Computed values

RuRhNiAl3 [P4mm] was studied in PBEsol, where its second-order elastic constant C33 equals 353.8 GPa, its second-order elastic constant C44 equals 119.2 GPa, its Voigt-Reuss-Hill Poisson ratio ν_VRH equals 0.263, its polycrystalline longitudinal sound velocity equals 6.832 km s⁻¹, its polycrystalline transverse sound velocity equals 3.876 km s⁻¹ and its θD^el equals 549.7 K.
Within WC, Al5Cu [P4/mmm, no. 123] is found to have a D(E) averaged from about 0.2 eV below to about 0.2 eV above EF of 0.397 states/eV per atom.
double perovskite barium magnesium tungstate [Fm-3m, no. 225] was studied in TASK (remark: doubtful), where its hole conductivity effective mass (directional harmonic mean) equals 1.571 mₑ.
Within PBEsol, hexagonal Li3Sb [P63/mmc] (remark: without LO-TO splitting) is found to have a top zone-centre optical mode of 428 cm⁻¹.
Lu3Ni4Sb4Y [P-43m, no. 215] was studied in LDA, where its formation energy referenced to the F-43m phases of LuNiSb and YNiSb equals 2.131 meV per atom.
AlSb [F-43m] (at 2 GPa) was studied in PBEsol, where its mean atomic volume equals 28.3 Å³/atom. When AlSb (F-43m) at ambient pressure is measured, the volume is 28.86 Å³/atom (diffraction).
AgAlCuTa [P4mm, no. 99] was studied in r2SCAN, where its electron-phonon resistivity at 300 K equals 10.8 μΩ-cm.
rhombohedral BTO [R3m, no. 160] (+3% axial strain in the [0001] direction) was studied in PBE (remark: doubtful), where its hole conductivity effective mass (directional harmonic mean) equals 1.280 mₑ.
Within PBEsol, spinel MgO4Rh2 [Fd-3m, no. 227] is found to have a lowest ω_opt(Γ) (< 0 if imaginary) of 173.8 cm⁻¹, an average κL at 300 K of 45.55 W/m·K and an average lattice thermal conductivity of the isotopically pure crystal at 300 K of 45.80 W/m·K.
Within PBEsol, face-centered cubic aluminum is found to have an electron-phonon interaction constant lambda of 0.413 and a mean free path of electrons at 300 K of 22.74 nm. When it is measured, the electron–phonon coupling constant is 0.38 (by McMillan's formula, inverted McMillan formula from Tc and the Debye temperature).
NaSe2Y [R-3m, no. 166] was studied in LAK, where its mean atomic volume equals 26.1 Å³/atom.
Within PBEsol, AlGaNP [Pmm2, no. 25] is found to have a θD^el of 544.3 K.